Relaxed structures from a DFT study of Gd on Be's site in BeO (P63mc)

They can include metastable forms and reference structures, such as a clean host or a free molecule. Learned potentials proposed many of the starting structures, and made any amorphous part.

A periodic cell (Be51GdO52, charge +1), relaxed in HSE06 with forces of up to 0.29 eV/Å left:
104
Lattice="6.7271 6.991 0 -2.6908 9.3213 0 4.0363 2.3303 8.741" pbc="T T T"
Be 2.744 10.883 0.002
Be 1.324 13.157 0.003
Be 4.006 13.248 0.002
O 1.334 3.869 1.643
O -0.001 6.215 1.643
O 5.372 6.23 1.645
O 1.342 8.546 1.643
O 4.052 8.541 1.638
O -1.351 8.565 1.635
O -0.016 10.864 1.643
O 2.706 10.878 1.65
O 5.399 10.873 1.638
O 4.027 13.218 1.649
O 4.026 3.871 1.655
O 2.695 6.215 1.651
O 6.725 8.546 2.057
Be 2.688 3.101 2.194
Be 1.344 5.446 2.179
Be 4.025 5.426 2.193
Be 0.005 7.765 2.182
Be 2.683 7.769 2.182
Be 1.358 10.092 2.177
Be 4.046 10.099 2.182
Be 2.689 12.431 2.19
Be 5.381 12.442 2.181
Be 4.033 14.767 2.18
Be 5.327 7.742 2.32
Be -1.297 10.065 2.323
Be 6.723 10.16 2.321
O 1.345 5.445 3.813
O 4.034 5.423 3.849
O 0 7.764 3.824
O 2.685 7.776 3.82
O 1.351 10.093 3.812
O 4.046 10.094 3.823
O 2.685 12.431 3.846
O 5.383 12.433 3.818
O 4.041 14.767 3.817
O 2.692 3.104 3.853
O 5.34 7.748 3.911
O 8.108 7.738 3.913
O 6.723 10.145 3.912
Be 2.678 6.228 4.34
Be 2.695 10.857 4.338
Be 4.05 13.215 4.338
Be 1.345 3.911 4.376
Be 4.035 3.879 4.38
Be 5.389 6.201 4.376
Be 1.339 8.544 4.357
Be 4.016 8.548 4.391
Be 6.727 8.547 4.377
Be 0.021 10.859 4.376
Be 5.365 10.895 4.39
Be 6.73 13.208 4.357
Be 5.39 15.511 4.394
O 2.668 6.247 5.972
O 5.415 6.224 5.995
O 4.03 8.542 6.026
O 9.415 8.513 5.995
O 1.334 8.553 6.008
O 6.732 8.552 6.023
O 2.693 10.837 5.972
O 5.366 10.883 6.025
O 8.049 10.901 5.996
O 4.075 13.212 5.971
O 6.74 13.21 6.007
O 5.381 15.514 6.031
O 4.038 3.883 6.134
Be 4.034 5.563 6.465
Be 8.057 7.74 6.545
Be 2.672 7.797 6.543
Be 5.392 7.785 6.543
Be 9.313 10.039 6.473
Be 1.342 10.097 6.53
Be 4.042 10.082 6.547
Be 6.706 10.103 6.543
Be 2.803 12.363 6.454
Be 5.414 12.432 6.541
Be 8.079 12.443 6.531
Be 4.041 14.744 6.537
Be 6.731 14.755 6.552
O 4.034 5.831 8.066
O 9.075 9.901 8.072
O 3.046 12.227 8.056
O 6.688 5.391 8.203
O 8.018 7.677 8.204
O 5.422 7.828 8.199
O 2.639 7.859 8.2
O 4.07 10.034 8.197
O 6.658 10.103 8.197
O 5.489 12.428 8.199
O 8.127 12.422 8.199
O 6.728 14.76 8.208
O 8.056 17.144 8.2
Gd 4.04 3.882 8.716
Be 5.424 6.337 8.724
Be 9.31 8.444 8.727
Be 4.048 8.536 8.735
Be 6.73 8.561 8.738
Be 2.777 10.774 8.721
Be 5.369 10.868 8.735
Be 7.946 10.856 8.723
Be 4.182 13.162 8.724
Be 9.384 13.348 8.723

A periodic cell (Be51GdO52, net moment 1 μB), relaxed in HSE06 with forces of up to 0.17 eV/Å left:
104
Lattice="6.7271 6.991 0 -2.6908 9.3213 0 4.0363 2.3303 8.741" pbc="T T T"
Be 2.757 10.886 0.004
Be 1.319 13.158 0.004
Be 4.004 13.253 0.01
O 1.35 3.886 1.649
O 0.001 6.211 1.645
O -1.34 8.543 1.643
O 1.339 8.548 1.646
O 4.042 8.545 1.643
O 5.386 10.887 1.644
O 4.028 3.868 1.656
O 2.696 6.221 1.653
O 5.362 6.213 1.651
O -0.004 10.863 1.652
O 2.707 10.879 1.655
O 4.025 13.217 1.657
O 6.726 8.497 2.062
Be 2.686 3.1 2.192
Be 1.345 5.442 2.181
Be 4.023 5.423 2.193
Be 0.005 7.76 2.186
Be 2.686 7.774 2.183
Be 1.356 10.094 2.183
Be 4.051 10.1 2.183
Be 6.727 10.099 2.237
Be 2.689 12.43 2.194
Be 5.382 12.437 2.184
Be 4.033 14.768 2.178
Be 5.348 7.737 2.298
Be -1.319 10.059 2.3
O 1.345 5.447 3.816
O 4.031 5.426 3.845
O 0.003 7.762 3.831
O 2.682 7.78 3.823
O 1.354 10.094 3.82
O 4.047 10.094 3.827
O 2.687 12.431 3.846
O 5.385 12.435 3.823
O 4.041 14.768 3.819
O 2.69 3.103 3.851
O 5.333 7.747 3.907
O 8.114 7.734 3.91
O 6.723 10.139 3.885
Be 2.677 6.229 4.343
Be 2.697 10.861 4.345
Be 4.049 13.215 4.344
Be 1.337 3.903 4.366
Be 4.032 3.883 4.396
Be 5.387 6.206 4.373
Be 1.34 8.548 4.367
Be 4.018 8.545 4.391
Be 6.727 8.549 4.354
Be 0.017 10.86 4.377
Be 5.376 10.889 4.379
Be 6.732 13.206 4.362
Be 5.39 15.514 4.394
O 5.423 6.228 5.986
O 2.662 6.253 5.965
O 4.03 8.54 6.029
O 9.413 8.512 5.997
O 1.332 8.561 6.015
O 6.734 8.555 6.017
O 2.695 10.836 5.976
O 5.365 10.884 6.022
O 8.044 10.9 5.988
O 4.076 13.212 5.97
O 6.742 13.212 6.01
O 5.381 15.511 6.03
O 4.037 3.904 6.094
Be 4.035 5.577 6.483
Be 8.055 7.741 6.546
Be 5.397 7.783 6.548
Be 9.314 10.029 6.503
Be 6.706 10.106 6.545
Be 2.798 12.354 6.49
Be 5.414 12.434 6.548
Be 8.085 12.438 6.534
Be 4.037 14.741 6.543
Be 2.669 7.797 6.553
Be 1.34 10.118 6.553
Be 4.042 10.081 6.553
Be 6.731 14.759 6.556
O 4.035 5.914 8.035
O 8.987 9.885 8.077
O 3.131 12.212 8.066
O 6.695 5.391 8.204
O 8.014 7.67 8.203
O 5.43 7.834 8.202
O 2.628 7.869 8.205
O 4.067 10.024 8.2
O 6.633 10.108 8.199
O 5.514 12.435 8.204
O 8.131 12.425 8.199
O 6.729 14.762 8.21
O 8.051 17.142 8.216
Gd 4.045 3.861 8.618
Be 5.405 6.327 8.729
Be 4.048 8.531 8.733
Be 9.301 8.459 8.729
Be 6.728 8.566 8.737
Be 2.78 10.79 8.724
Be 5.359 10.873 8.734
Be 7.933 10.856 8.729
Be 4.191 13.163 8.735
Be 9.406 13.341 8.729

A periodic cell (Be51GdO52, charge -1), relaxed in HSE06:
104
Lattice="6.7271 6.991 0 -2.6908 9.3213 0 4.0363 2.3303 8.741" pbc="T T T"
Be 1.42 4.044 0.018
Be 5.26 6.083 0.02
Be 3.905 8.514 0.022
Be 5.363 11.046 0.026
O -0.001 6.226 1.641
O -1.357 8.565 1.633
O 1.328 8.559 1.642
O -0.018 10.873 1.639
O 4.029 13.23 1.642
O 1.354 3.902 1.669
O 4.025 3.87 1.654
O 2.696 6.231 1.657
O 5.361 6.205 1.673
O 4.019 8.545 1.669
O 2.69 10.883 1.653
O 5.384 10.91 1.668
O 6.68 8.57 1.937
Be 2.685 3.106 2.198
Be 4.02 5.425 2.209
Be 1.343 5.461 2.196
Be -0.008 7.781 2.184
Be 2.671 7.781 2.192
Be -1.357 10.106 2.244
Be 1.339 10.107 2.178
Be 4.038 10.108 2.18
Be 2.695 12.43 2.174
Be 5.383 12.457 2.192
Be 4.027 14.774 2.185
Be 5.338 7.758 2.277
Be 6.714 10.142 2.268
O 2.69 3.113 3.839
O 4.025 5.422 3.847
O 1.341 5.459 3.818
O -0.008 7.788 3.815
O 2.673 7.794 3.82
O 1.339 10.11 3.813
O 4.048 10.091 3.819
O 2.723 12.416 3.796
O 5.389 12.439 3.813
O 4.036 14.772 3.821
O 5.344 7.749 3.891
O 8.081 7.765 3.868
O 6.713 10.134 3.873
Be 2.699 10.855 4.331
Be 4.064 13.217 4.34
Be 1.326 3.917 4.367
Be 4.077 3.851 4.38
Be 2.665 6.24 4.354
Be 5.368 6.199 4.4
Be 4.02 8.545 4.388
Be 1.324 8.561 4.365
Be 6.717 8.553 4.376
Be -0.004 10.885 4.39
Be 5.372 10.899 4.38
Be 6.731 13.225 4.411
Be 5.38 15.538 4.387
O 2.666 6.33 5.947
O 4.23 3.747 5.973
O 5.39 6.211 6.01
O 4.038 8.54 6.024
O 9.404 8.542 6
O 1.317 8.581 6.005
O 6.717 8.554 6.021
O 2.718 10.792 5.956
O 5.354 10.886 6.015
O 7.98 10.868 5.957
O 4.103 13.213 5.957
O 6.671 13.275 5.981
O 5.361 15.55 6.018
Be 2.865 12.324 6.422
Be 2.652 7.819 6.54
Be 8.063 7.768 6.547
Be 1.32 10.126 6.522
Be 4.048 10.072 6.545
Be 6.689 10.114 6.538
Be 9.308 10.213 6.546
Be 5.457 12.462 6.527
Be 4.024 14.748 6.524
Be 6.716 14.74 6.532
Be 3.885 5.504 6.556
Be 5.387 7.759 6.551
Be 8.595 12.148 6.772
O 3.072 12.207 8.033
O 6.688 5.39 8.202
O 4.086 5.986 8.163
O 8.002 7.648 8.212
O 2.624 7.887 8.202
O 5.448 7.87 8.207
O 8.981 9.797 8.157
O 4.06 10.04 8.2
O 6.637 10.128 8.202
O 5.482 12.439 8.203
O 6.722 14.77 8.209
O 8.046 17.149 8.199
O 8.115 12.441 8.306
Gd 3.972 3.932 8.467
Be 4.052 8.546 8.729
Be 6.744 8.585 8.735
Be 2.761 10.805 8.716
Be 5.355 10.887 8.727
Be 4.149 13.157 8.715
Be 6.771 13.219 8.731
Be 5.35 15.474 8.737
Be 8.035 15.592 8.732

A periodic cell (Be51GdO52, charge -2, net moment 1 μB), relaxed in HSE06 with forces of up to 0.17 eV/Å left:
104
Lattice="6.7271 6.991 0 -2.6908 9.3213 0 4.0363 2.3303 8.741" pbc="T T T"
Be 5.269 6.126 0.011
Be 3.938 8.517 0.013
Be 1.307 13.145 -0.001
Be 1.414 4.068 0.061
Be 5.334 11.081 0.068
O -1.357 8.556 1.634
O 1.334 8.555 1.643
O -0.006 10.863 1.634
O 2.695 10.877 1.638
O 4.022 13.238 1.64
O 1.368 3.927 1.694
O 4.027 3.87 1.656
O 0.002 6.224 1.65
O 2.706 6.239 1.666
O 5.358 6.208 1.672
O 4.026 8.55 1.664
O 5.366 10.925 1.696
O 6.709 8.59 1.924
Be 2.681 3.098 2.189
Be 4.025 5.424 2.222
Be 1.352 5.473 2.213
Be -0.009 7.783 2.182
Be 2.686 7.786 2.193
Be 5.374 7.779 2.232
Be -1.363 10.113 2.224
Be 1.345 10.104 2.173
Be 4.039 10.107 2.183
Be 6.724 10.138 2.248
Be 2.697 12.424 2.164
Be 5.378 12.465 2.2
Be 4.021 14.78 2.183
O 2.662 3.085 3.804
O 1.343 5.47 3.833
O -0.013 7.79 3.814
O 2.679 7.797 3.821
O 1.342 10.102 3.807
O 4.052 10.087 3.818
O 2.734 12.398 3.77
O 5.385 12.443 3.816
O 4.022 14.768 3.822
O 4.02 5.404 3.868
O 8.071 7.749 3.858
O 5.347 7.751 3.875
O 6.713 10.142 3.873
Be 2.7 10.845 4.343
Be 4.045 13.21 4.335
Be 4.055 3.785 4.379
Be 1.335 3.915 4.364
Be 2.675 6.243 4.382
Be 5.354 6.202 4.4
Be 4.03 8.544 4.387
Be 1.322 8.558 4.364
Be 6.719 8.556 4.36
Be -0.013 10.864 4.383
Be 5.375 10.898 4.379
Be 6.722 13.229 4.414
Be 5.363 15.531 4.392
O 4.137 3.416 5.869
O 4.055 13.197 5.945
O 5.381 6.255 6.016
O 2.653 6.395 5.964
O 4.054 8.54 6.028
O 9.363 8.453 5.986
O 1.294 8.577 5.998
O 6.725 8.569 6.011
O 2.752 10.715 5.959
O 5.374 10.886 6.015
O 8.036 10.87 5.95
O 6.628 13.285 5.97
O 5.319 15.527 6.023
Be 2.828 12.275 6.417
Be 2.64 3.124 6.498
Be 1.315 10.116 6.514
Be 6.731 10.133 6.538
Be 5.431 12.461 6.521
Be 3.961 14.718 6.548
Be 6.69 14.74 6.527
Be 8.043 7.74 6.553
Be 5.407 7.795 6.558
Be 2.634 7.856 6.551
Be 4.073 10.059 6.557
Be 3.944 5.742 6.699
Be 8.723 12.126 6.756
O 3.109 12.159 8.022
O 8.967 9.808 8.118
O 6.671 5.39 8.221
O 8.009 7.647 8.219
O 2.59 7.929 8.206
O 5.484 7.894 8.209
O 4.076 10.02 8.211
O 6.647 10.145 8.202
O 5.489 12.441 8.196
O 6.711 14.768 8.206
O 8.039 17.157 8.192
Gd 4.034 3.976 8.337
O 4.049 6.126 8.269
O 8.145 12.438 8.285
Be 4.056 8.526 8.732
Be 6.77 8.603 8.738
Be 2.761 10.794 8.715
Be 5.36 10.887 8.724
Be 4.138 13.144 8.714
Be 6.785 13.208 8.708
Be 8.012 15.614 8.73

A periodic cell (Be51GdO52, charge -3), relaxed in HSE06:
104
Lattice="6.7271 6.991 0 -2.6908 9.3213 0 4.0363 2.3303 8.741" pbc="T T T"
Be 3.955 8.52 0
Be 1.413 4.07 0.074
Be 5.324 11.086 0.075
O -1.353 8.548 1.644
O 1.342 8.557 1.643
O 0.002 10.855 1.649
O 2.697 10.878 1.635
O 4.024 13.242 1.637
O 1.363 3.939 1.704
O 4.031 3.875 1.653
O 0.005 6.223 1.651
O 2.713 6.244 1.664
O 5.367 6.221 1.663
O 4.034 8.557 1.657
O 5.356 10.932 1.707
O 6.723 8.606 1.904
Be 2.68 3.101 2.174
Be 4.036 5.427 2.217
Be 1.358 5.48 2.217
Be -0.002 7.783 2.187
Be 2.694 7.79 2.193
Be 5.383 7.796 2.226
Be -1.359 10.115 2.227
Be 1.351 10.106 2.182
Be 4.035 10.115 2.191
Be 2.698 12.429 2.159
Be 5.376 12.472 2.204
Be 4.026 14.784 2.19
Be 6.721 10.15 2.255
O 2.641 3.087 3.774
O 1.356 5.478 3.833
O 0.007 7.788 3.804
O 2.695 7.8 3.818
O 8.072 7.761 3.847
O 1.347 10.106 3.813
O 4.047 10.101 3.825
O 2.735 12.408 3.758
O 5.39 12.453 3.814
O 4.029 14.776 3.815
O 4.034 5.41 3.861
O 5.353 7.776 3.853
O 6.709 10.155 3.873
Be 4.047 13.227 4.343
Be 4.036 3.772 4.353
Be 1.338 3.924 4.359
Be 2.696 6.243 4.392
Be 5.381 6.227 4.396
Be 1.333 8.558 4.372
Be 4.037 8.559 4.393
Be 6.729 8.564 4.361
Be -0.014 10.867 4.39
Be 2.694 10.869 4.377
Be 5.372 10.912 4.388
Be 6.73 13.239 4.42
Be 5.376 15.538 4.429
O 4.041 3.291 5.791
O 8.041 10.881 5.944
O 4.05 13.169 5.926
O 2.692 6.38 5.968
O 5.404 6.364 5.974
O 9.348 8.437 5.99
O 1.333 8.571 5.996
O 4.064 8.563 6.028
O 6.74 8.599 6.005
O 2.751 10.727 5.979
O 5.379 10.896 6.019
O 6.636 13.283 5.969
O 5.43 15.57 5.982
Be 2.619 3.078 6.467
Be 8.045 7.696 6.532
Be 2.655 7.843 6.547
Be 1.322 10.115 6.504
Be 6.737 10.148 6.534
Be 2.761 12.388 6.46
Be 5.417 12.488 6.514
Be 6.671 14.758 6.501
Be 5.431 7.829 6.55
Be 4.065 10.083 6.561
Be 6.046 5.102 6.745
Be 4.048 5.698 6.709
Be 8.777 12.117 6.751
O 8.989 9.809 8.101
O 3.11 12.126 8.08
O 8.008 7.647 8.221
O 2.591 7.93 8.207
O 5.49 7.894 8.211
O 4.088 10.006 8.219
O 6.658 10.15 8.204
O 5.492 12.444 8.198
O 6.715 14.765 8.206
O 8.038 17.151 8.195
Gd 4.04 3.99 8.333
O 6.657 5.382 8.29
O 4.036 6.131 8.313
O 8.157 12.436 8.279
Be 9.305 8.449 8.735
Be 4.062 8.516 8.73
Be 6.777 8.601 8.73
Be 2.767 10.773 8.728
Be 5.363 10.89 8.72
Be 4.134 13.13 8.736
Be 6.789 13.211 8.693
Be 5.334 15.466 8.71
Be 8.009 15.612 8.721

A periodic cell (Be51GdO52, charge -5), relaxed in HSE06 with forces of up to 0.10 eV/Å left:
104
Lattice="6.7271 6.991 0 -2.6908 9.3213 0 4.0363 2.3303 8.741" pbc="T T T"
Be 1.382 4.033 0.005
Be 5.352 11.038 0.022
Be 5.256 6.11 0.1
Be -1.243 8.442 0.086
Be 3.891 8.534 0.095
Be 0.157 10.811 0.06
O 1.317 3.928 1.63
O 4.017 3.881 1.615
O 0.015 6.217 1.641
O 2.7 6.253 1.645
O 2.71 10.863 1.591
O 4.08 13.234 1.579
O -1.34 8.515 1.738
O 1.327 8.569 1.66
O 0.034 10.877 1.697
O 5.372 10.905 1.671
O 5.378 6.163 1.759
O 3.982 8.591 1.756
O 6.72 8.533 1.999
Be 2.757 12.418 2.026
Be 2.631 3.103 2.105
Be 4.02 5.449 2.177
Be 1.348 5.469 2.189
Be 0.008 7.775 2.224
Be 2.669 7.804 2.228
Be 1.37 10.126 2.22
Be 5.393 12.448 2.183
Be 4.045 14.747 2.229
Be 5.347 7.765 2.266
Be -1.331 10.088 2.28
Be 4.023 10.129 2.256
Be 6.703 10.111 2.253
O 2.851 12.457 3.548
O 2.544 3.127 3.656
O 4.015 5.441 3.793
O 1.343 5.484 3.8
O 0.013 7.79 3.82
O 2.681 7.796 3.834
O 1.329 10.146 3.835
O 4.071 10.103 3.844
O 5.414 12.446 3.792
O 4.05 14.772 3.845
Be 4.04 3.839 3.946
O 5.341 7.76 3.89
O 8.083 7.768 3.889
O 6.687 10.146 3.859
Be 4.065 13.209 4.321
Be 1.299 3.929 4.354
Be 2.673 6.24 4.387
Be 5.388 6.214 4.395
Be 1.338 8.585 4.442
Be 4.016 8.593 4.403
Be 6.72 8.562 4.376
Be -0.015 10.925 4.422
Be 5.342 10.896 4.395
Be 6.727 13.238 4.423
Be 2.423 11.156 4.549
Be 5.396 15.546 4.459
O 1.487 12.482 5.218
O 7.956 10.903 5.904
O 4.034 13.123 5.905
O 2.719 6.283 5.955
O 5.407 6.303 5.969
O 1.341 8.441 5.981
O 4.053 8.536 6.034
O 9.343 8.545 6.009
O 6.721 8.584 6.019
O 5.355 10.875 6.025
O 6.594 13.275 5.96
O 5.459 15.603 6.003
O 2.749 10.746 6.053
Be 3.112 3.185 6.342
Be 2.492 12.509 6.42
Be 8.092 7.747 6.535
Be 2.638 7.788 6.516
Be 5.413 7.788 6.533
Be 6.734 10.153 6.527
Be 5.385 12.467 6.501
Be 6.717 14.764 6.473
Be 4.054 5.483 6.628
Be 4.028 10.076 6.565
Be 6.058 5.015 6.719
Be 8.784 11.966 6.708
Be 1.338 10.818 6.842
O 4.036 6.031 8.18
O 8.014 7.649 8.216
O 2.621 7.886 8.195
O 5.478 7.865 8.204
O 4.075 9.987 8.232
O 6.617 10.156 8.203
O 5.518 12.45 8.186
O 6.733 14.758 8.208
O 6.661 5.368 8.26
O 8.182 12.402 8.253
O 8.043 17.162 8.327
Gd 4.034 3.895 8.445
O 3.191 12.135 8.385
O 8.91 9.819 8.509
Be 4.061 8.509 8.714
Be 6.781 8.616 8.707
Be 5.328 10.905 8.714
Be 6.821 13.193 8.653
Be 5.337 15.465 8.654
Be 8.045 15.609 8.674

A periodic cell (Be51GdO52, charge -4, net moment 1 μB), relaxed in HSE06 with forces of up to 0.20 eV/Å left:
104
Lattice="6.7271 6.991 0 -2.6908 9.3213 0 4.0363 2.3303 8.741" pbc="T T T"
Be 1.389 4.056 0.023
Be 5.27 6.118 0.032
Be -1.267 8.449 0.022
Be 0.12 10.798 0.02
Be 5.343 11.062 0.043
Be 3.917 8.523 0.058
O 1.33 3.934 1.649
O 4.025 3.876 1.621
O 0.01 6.22 1.644
O 2.703 6.253 1.647
O 2.704 10.866 1.605
O 4.054 13.236 1.609
O 5.38 6.191 1.707
O -1.347 8.526 1.694
O 1.333 8.563 1.651
O 4.009 8.575 1.722
O 0.014 10.858 1.663
O 5.365 10.915 1.69
O 6.724 8.545 2.022
Be 2.646 3.094 2.108
Be 2.729 12.42 2.079
Be 4.03 5.446 2.176
Be 1.353 5.471 2.196
Be 0.001 7.778 2.204
Be 2.678 7.797 2.211
Be 1.356 10.116 2.191
Be 4.029 10.123 2.215
Be 5.388 12.46 2.194
Be 4.037 14.766 2.212
Be 5.362 7.766 2.267
Be -1.335 10.088 2.275
Be 6.714 10.122 2.256
O 2.801 12.418 3.633
O 2.574 3.099 3.666
O 4.022 5.441 3.791
O 1.348 5.476 3.812
O 0.018 7.792 3.82
O 2.679 7.804 3.835
O 1.354 10.128 3.818
O 4.039 10.119 3.844
O 5.404 12.454 3.804
O 4.038 14.776 3.832
O 5.337 7.771 3.89
O 8.098 7.765 3.889
O 6.695 10.157 3.873
Be 4.036 3.81 4.064
Be 1.332 3.92 4.35
Be 4.048 13.22 4.335
Be 2.684 6.236 4.384
Be 5.376 6.216 4.397
Be 1.334 8.583 4.397
Be 4.023 8.571 4.406
Be 6.732 8.563 4.37
Be 0.015 10.929 4.414
Be 2.667 10.94 4.405
Be 5.368 10.915 4.397
Be 6.732 13.239 4.42
Be 5.387 15.547 4.451
O 4.065 3.313 5.414
O 8.05 10.863 5.928
O 4.035 13.148 5.915
O 2.687 6.338 5.956
O 5.394 6.324 5.969
O 9.374 8.5 6.021
O 1.341 8.584 6.016
O 4.052 8.563 6.034
O 6.733 8.59 6.016
O 2.735 10.766 6.004
O 5.38 10.894 6.02
O 6.625 13.288 5.966
O 5.451 15.594 5.998
Be 2.875 3.216 6.393
Be 2.545 12.549 6.43
Be 8.075 7.736 6.537
Be 2.66 7.814 6.54
Be 5.417 7.802 6.542
Be 6.756 10.148 6.534
Be 5.393 12.487 6.507
Be 6.684 14.765 6.501
Be 4.041 10.109 6.564
Be 1.332 10.185 6.556
Be 6.053 5.058 6.738
Be 4.05 5.514 6.668
Be 8.775 12.054 6.746
O 4.033 6.09 8.218
O 8.011 7.648 8.216
O 2.604 7.91 8.202
O 5.483 7.887 8.205
O 4.076 10.002 8.218
O 6.629 10.161 8.202
O 3.141 12.137 8.247
O 5.505 12.452 8.188
O 6.726 14.762 8.203
O 8.041 17.14 8.238
O 6.661 5.378 8.272
O 8.94 9.822 8.342
O 8.165 12.423 8.269
Gd 4.031 3.953 8.466
Be 4.062 8.52 8.717
Be 6.781 8.615 8.711
Be 5.338 10.902 8.711
Be 6.803 13.202 8.669
Be 5.333 15.468 8.676
Be 8.028 15.609 8.711

A periodic cell (Be51GdO52, charge +1), relaxed in DD-RSH-CAM with forces of up to 0.40 eV/Å left:
104
Lattice="6.7271 6.991 0 -2.6908 9.3213 0 4.0363 2.3303 8.741" pbc="T T T"
Be 2.741 10.881 0
Be 1.325 13.162 0.001
Be 4.009 13.245 0
O 1.333 3.873 1.645
O -0.001 6.215 1.643
O 5.371 6.23 1.646
O 1.343 8.546 1.643
O 4.052 8.54 1.638
O -1.348 8.564 1.637
O -0.011 10.862 1.646
O 2.706 10.877 1.649
O 5.4 10.874 1.64
O 4.027 13.219 1.649
O 4.026 3.871 1.654
O 2.694 6.216 1.651
O 6.725 8.545 2.056
Be 2.688 3.101 2.19
Be 1.344 5.449 2.182
Be 4.023 5.425 2.192
Be 0.008 7.764 2.185
Be 2.683 7.768 2.183
Be 1.361 10.09 2.181
Be 4.046 10.099 2.181
Be 2.689 12.43 2.188
Be 5.382 12.444 2.182
Be 4.033 14.767 2.179
Be 5.329 7.743 2.326
Be -1.299 10.067 2.326
Be 6.725 10.155 2.325
O 1.347 5.445 3.816
O 4.033 5.423 3.849
O 0.001 7.763 3.827
O 2.685 7.776 3.821
O 1.352 10.093 3.816
O 4.048 10.094 3.823
O 2.686 12.431 3.845
O 5.383 12.434 3.82
O 4.04 14.768 3.819
O 2.69 3.104 3.852
O 5.339 7.748 3.91
O 8.109 7.738 3.909
O 6.723 10.146 3.909
Be 2.678 6.229 4.343
Be 2.697 10.857 4.339
Be 4.051 13.215 4.338
Be 1.342 3.911 4.378
Be 4.034 3.878 4.372
Be 5.388 6.204 4.377
Be 1.34 8.544 4.357
Be 4.016 8.546 4.391
Be 6.727 8.547 4.377
Be 0.018 10.857 4.377
Be 5.368 10.894 4.39
Be 6.731 13.207 4.357
Be 5.391 15.513 4.392
O 2.67 6.248 5.974
O 5.411 6.226 5.995
O 4.031 8.542 6.026
O 9.413 8.514 5.994
O 1.333 8.555 6.008
O 6.734 8.553 6.022
O 2.696 10.84 5.972
O 5.364 10.884 6.025
O 8.049 10.897 5.995
O 4.074 13.21 5.971
O 6.741 13.21 6.008
O 5.379 15.511 6.028
O 4.037 3.883 6.137
Be 4.034 5.57 6.469
Be 8.056 7.736 6.542
Be 2.67 7.8 6.541
Be 5.395 7.788 6.541
Be 9.306 10.034 6.475
Be 1.341 10.098 6.528
Be 4.042 10.08 6.545
Be 6.702 10.104 6.54
Be 2.81 12.36 6.459
Be 5.416 12.432 6.541
Be 8.079 12.442 6.528
Be 4.04 14.744 6.534
Be 6.73 14.756 6.551
O 4.035 5.842 8.066
O 9.068 9.897 8.071
O 3.045 12.226 8.059
O 6.693 5.392 8.203
O 8.018 7.68 8.204
O 5.417 7.825 8.2
O 2.641 7.858 8.2
O 4.068 10.037 8.199
O 6.658 10.1 8.198
O 5.487 12.428 8.202
O 8.127 12.422 8.198
O 6.728 14.759 8.209
O 8.056 17.141 8.199
Gd 4.051 3.876 8.725
Be 5.423 6.341 8.721
Be 9.304 8.442 8.722
Be 4.048 8.544 8.734
Be 6.721 8.557 8.736
Be 2.782 10.775 8.719
Be 7.94 10.85 8.719
Be 5.374 10.865 8.733
Be 4.182 13.158 8.721
Be 9.385 13.354 8.72

A periodic cell (Be51GdO52, net moment 1 μB), relaxed in DD-RSH-CAM with forces of up to 0.18 eV/Å left:
104
Lattice="6.7271 6.991 0 -2.6908 9.3213 0 4.0363 2.3303 8.741" pbc="T T T"
Be 2.757 10.883 0.002
Be 1.318 13.159 0.001
Be 4.008 13.249 0.007
O 0.001 6.211 1.647
O 5.364 6.214 1.649
O -1.341 8.546 1.641
O 1.339 8.548 1.647
O 4.042 8.545 1.644
O 5.387 10.888 1.646
O 1.349 3.887 1.65
O 4.029 3.869 1.655
O 2.696 6.221 1.653
O -0.004 10.864 1.652
O 2.707 10.879 1.655
O 4.026 13.217 1.656
O 6.726 8.496 2.075
Be 2.686 3.101 2.19
Be 1.346 5.441 2.182
Be 4.025 5.425 2.191
Be 0.004 7.762 2.185
Be 2.686 7.773 2.184
Be 1.356 10.095 2.182
Be 4.051 10.101 2.181
Be 6.727 10.095 2.241
Be 2.688 12.43 2.192
Be 5.383 12.436 2.185
Be 4.032 14.766 2.176
Be 5.349 7.738 2.305
Be -1.319 10.061 2.307
O 1.345 5.447 3.817
O 4.031 5.426 3.843
O 0.003 7.762 3.832
O 2.681 7.78 3.824
O 1.355 10.095 3.82
O 4.047 10.094 3.828
O 2.687 12.431 3.846
O 5.384 12.436 3.825
O 4.041 14.767 3.819
O 2.69 3.102 3.851
O 5.331 7.746 3.909
O 8.116 7.733 3.912
O 6.722 10.141 3.884
Be 2.677 6.229 4.343
Be 2.698 10.86 4.346
Be 4.048 13.215 4.345
Be 1.335 3.903 4.367
Be 4.031 3.884 4.395
Be 5.386 6.206 4.374
Be 1.34 8.549 4.365
Be 4.018 8.544 4.391
Be 6.727 8.549 4.355
Be 0.017 10.859 4.379
Be 5.378 10.889 4.378
Be 6.732 13.207 4.36
Be 5.391 15.515 4.393
O 5.423 6.23 5.986
O 2.66 6.256 5.965
O 4.031 8.541 6.029
O 9.411 8.514 5.997
O 1.331 8.563 6.014
O 6.735 8.556 6.02
O 2.698 10.838 5.977
O 5.365 10.884 6.022
O 8.047 10.898 5.989
O 4.075 13.209 5.972
O 6.742 13.212 6.009
O 5.381 15.511 6.03
O 4.037 3.904 6.097
Be 4.035 5.587 6.483
Be 8.055 7.739 6.546
Be 5.399 7.785 6.547
Be 9.31 10.028 6.507
Be 6.705 10.107 6.543
Be 2.803 12.353 6.494
Be 5.416 12.434 6.547
Be 8.085 12.438 6.532
Be 4.037 14.741 6.541
Be 2.668 7.801 6.552
Be 1.339 10.117 6.55
Be 4.043 10.08 6.551
Be 6.731 14.759 6.556
O 4.035 5.913 8.032
O 8.985 9.885 8.076
O 3.134 12.212 8.065
O 6.694 5.391 8.203
O 8.014 7.671 8.205
O 5.429 7.833 8.203
O 2.63 7.866 8.206
O 4.066 10.025 8.201
O 6.632 10.107 8.2
O 5.515 12.434 8.204
O 8.132 12.425 8.197
O 6.728 14.761 8.211
O 8.051 17.136 8.213
Gd 4.043 3.854 8.626
Be 5.397 6.33 8.726
Be 4.049 8.535 8.734
Be 9.298 8.461 8.721
Be 6.723 8.563 8.736
Be 2.784 10.792 8.717
Be 5.363 10.871 8.734
Be 7.931 10.85 8.725
Be 4.194 13.159 8.729
Be 9.412 13.342 8.725
